DFT results

AK13 predicts that orthorhombic FrKMnF5 (Pmmm) (+5.4% shear, axes [001] and [100]) has a largest spin moment on one atom of 3.787 μB. GGA-PBEsol gives monoclinic YSbCu2Te4 (P2/m) an onset of strong absorption (10 per μm) of 1.537 eV, a reflectance at 589 nm of 55.09 %, a refractive index at 589 nm of 5.294, an extinction coefficient at 589 nm of 2.745, a refractive index at 193 nm of 1.318 and an extinction coefficient at 193 nm of 1.991. r²SCAN predicts that monoclinic PdFe8Pt3 (P2/m) has a density of states within about 0.4 eV of the Fermi level of 0.678 states/eV per atom, a spin polarisation near the Fermi level of -63.24 %, a shear modulus (Hill average) of 48.57 GPa, a Young's modulus (Hill average) of 134.3 GPa, a largest spin moment on one atom of 3.198 μB and a Poisson's ratio (Hill average) of 0.383. PET-MAD-S 1.6 (machine-learned potential) predicts that triclinic Cu2CdSnS2Se2 (P1) has a volume of 22.8 Å³ per atom. GGA-PBEsol predicts that rhombohedral AlInS2 (R3m) has a bulk modulus of 63 GPa. rVV10 predicts that orthorhombic VNb2WSe8 (Pmm2) has a formation energy of -0.67 eV per atom. HSE06+D3 predicts that monoclinic AgAuS (C2/c) has a theoretical band gap of 1.23 eV. GGA-PBEsol predicts that orthorhombic FePd2PtNi4 (Pmmm) (remark: doubtful: it relaxed to a cell whose proportions differ from the given one's by over 8%) has a net magnetic moment of 0.80 μB per atom. HSE12s gives Ba2FeTaO6 (P4/mmm) (remark: not the ground state) a largest spin moment on one atom of 4.344 μB. PET-MAD-S 1.6+D3(BJ) (machine-learned potential) gives cubic Kr (Im-3m) a volume of 48.4 Å³ per atom. vdW-DF predicts that monoclinic AuZnI3 (C2/m) (fixed InZnI3 cell) (remark: doubtful: a control may not isolate what it is meant to, or may not be quite as described) has a theoretical smallest direct gap of 2.539 eV. PET-MAD-S 1.6 (machine-learned potential) gives orthorhombic Mg3CuZn2CdSi2 (Amm2) a shear modulus (Hill average) of 30.40 GPa, a Young's modulus (Hill average) of 80.07 GPa, a Poisson's ratio (Hill average) of 0.317, a longitudinal speed of sound in a polycrystal of 4.906 km/s, a transverse speed of sound in a polycrystal of 2.540 km/s and an elastic Debye temperature of 328.8 K. mBEEF gives lonsdaleite (C) (P63/mmc) a volume of 5.6 Å³ per atom. In the lab, C (P63/mmc) shows a volume of 5.56 Å³/atom (diffraction). GW (G0W0 from HSE06) predicts that trigonal Ga2AlN3 (P3m1) (ε_biax = +2% in the (0001) plane, all other strains zero) has a theoretical smallest direct gap of 4.122 eV. In the lab, Ga2AlN3 (alloy, P63mc) shows a band gap of 4.09 eV (film, photoluminescence peak). PET-OMAD-S (machine-learned potential) predicts that rhombohedral Ge2Pb9C5 (R3m) has a formation energy of 1.01 eV per atom. HSE predicts that tetragonal HfSi5N8 (I-4) ((001) in-plane biaxial strain of +2%) has a lattice constant a of 6.781 Å, a lattice constant c of 6.399 Å, a density of 4.865 g/cm³, a mean distance to the nearest neighbour of 1.759 Å, a shortest distance from N to its first shell of neighbours of 1.709 Å and a longest distance from N to its first shell of neighbours of 1.825 Å. PBEsol+SOC predicts that hexagonal MnWP2 (P63/mmc) has a density of states within about 0.2 eV of the Fermi level of 0.496 states/eV per atom, a largest spin moment on one atom of 1.604 μB and a largest orbital moment on one atom, in size of 0.014 μB. HSE12s predicts that orthorhombic Lu4AsTe3 (Cmmm) has a density of states within about 0.2 eV of the Fermi level of 0.343 states/eV per atom. SevenNet-l3i5 (machine-learned potential) predicts that orthorhombic Ba2SrY3Ag3Sn3 (Imm2) ((100) in-plane biaxial strain of +2%) has a volume of 30.3 Å³ per atom. GGA-PBEsol predicts that hexagonal SnMg2F6 (P-62m) (uniaxial strain ε = -1% along [0001]) has a static dielectric constant of 13.4. MACE-MPA-0 (machine-learned potential) gives trigonal Ag2CoAl3 (P3m1) (remark: without LO-TO splitting) a highest zone-center phonon frequency of 281 cm⁻¹. PET-OMat-S (machine-learned potential) predicts that FeCoCl3I (P1) has a volume of 32.8 Å³ per atom. r²SCAN gives tetragonal Ti3Cu5 (P4/mmm) a theoretical band gap of 0.00 eV. TM gives trigonal VSn2S4Se2 (P-3m1) a net magnetic moment of 0.11 μB per atom.